formula  space group  system  method  result  measured
RbO₃I  R3m  -  HSE06  calculated Eg 3.9 eV  band gap = 4.0 eV (powder)
C₁₀H₈N₂S  P1̄  at 1.5 GPa  LDA  mh* (harmonic average over directions) 2.989 m_0  -
W₃N  P6₃22  -  WC  average DOS within approximately ±0.2 eV of the Fermi level 0.538 states/eV per atom  -
CdZn₅Se₄Te₂  P31m  -0.8% biaxial strain parallel to (0001)  PBEsol0  calculated Eg 2.3 eV  -
C₁₄H₁₄N₄O₆  P1̄  -  LDA  calculated Eg 1.9 eV  -
LuIrAl  P-62m  -  r²SCAN  E_form -1.0 eV/atom  -
rock-salt YSe  Fm-3m  -  SCAN  average volume per atom 24 Å3/atom  volume = 23.19 Å³/atom (diffraction)
ordered Mg₂Hf₀.₅Ti₀.₅O₄  P1̄  -  r²SCAN  E_form -3.2 eV/atom  -